Formula	Space group	System	measured	Functional	Remark	Result
Al3 As1 Ga2 P4	R3m	-	-	r2SCAN	-	hole mass (harmonic mean over directions) 0.330 m_e
HfSiGe2O8	P-1	-	-	r2SCAN	doubtful: it includes the strain energy of another functional's geometry	formation energy -2.52 eV per atom
corundum-type In₂O₃	-	-	optical gap 3.7 eV (corundum (α))	HSE06@PBE	-	computed band gap 2.46 eV
Ge5 Sn3	Pm	(001) plane strained biaxially by +1%	-	r2SCAN	-	longest distance from Sn to its first shell of neighbours 2.751 Å; strain normal to the (001) plane -0.489 %
Hf1 Se6 Ti1 Zr1	-	ultrathin sheet, in-plane εxx = εyy = +1.2%	-	PBE	-	electron affinity 5.29 eV
Al1 Co2 Cu1	P3m1	-	-	RPBE	-	net magnetic moment 0.75 μB per atom
C1 N4 Nb3 V2	Immm	-	-	PET-OMAD-S (machine-learned potential)	-	lowest optical phonon at the zone centre (negative if imaginary) 96.78 cm⁻¹
Mg2 S3 Se1 Zn2	P1	P1 site ordering, fraction of unlike pairs = 50%	-	PBEsol	-	energy relative to the Cm order with 58% unlike pairs 11.48 meV/atom
Si6 Ta2 V1	Fmmm	-	-	PBE	-	density of states within about 0.2 eV of the Fermi level 0.343 states/eV per atom
Ba1 Hf2 O6 Sr1	P4/mmm	-	-	HSE06@PBE	-	computed smallest direct gap 5.688 eV
SrI2	Fm-3m	-	-	PBEsol	-	computed band gap 3.07 eV
Ge3 N8 Si3	C2	(001) plane strained biaxially by -0.8%	-	PBE+D3(BJ)	-	computed band gap 3.09 eV
4H-Ag	P63/mmc	-	Ag (Fm-3m): Debye temperature 227 K (from the heat capacity)	PBEsol	-	elastic Debye temperature 234.6 K
Hf1 S2 Te2 W1	P6̄m2	(0001) plane strained biaxially by -0.5%	-	rev-vdW-DF2	-	density of states within about 0.2 eV of the Fermi level 0.494 states/eV per atom
C2 Nb1 Ti1	P4/mmm	-	-	r2SCAN	-	density of states within about 0.4 eV of the Fermi level 0.305 states/eV per atom; energy relative to the R-3m order -0.756 meV/atom
LiGaSSe	P3m1	on the lattice of InGaSSe	-	PBE+D3(BJ)	-	mean distance to the nearest neighbour 2.396 Å; mean distance from the Li site to its 4 nearest neighbours 2.400 Å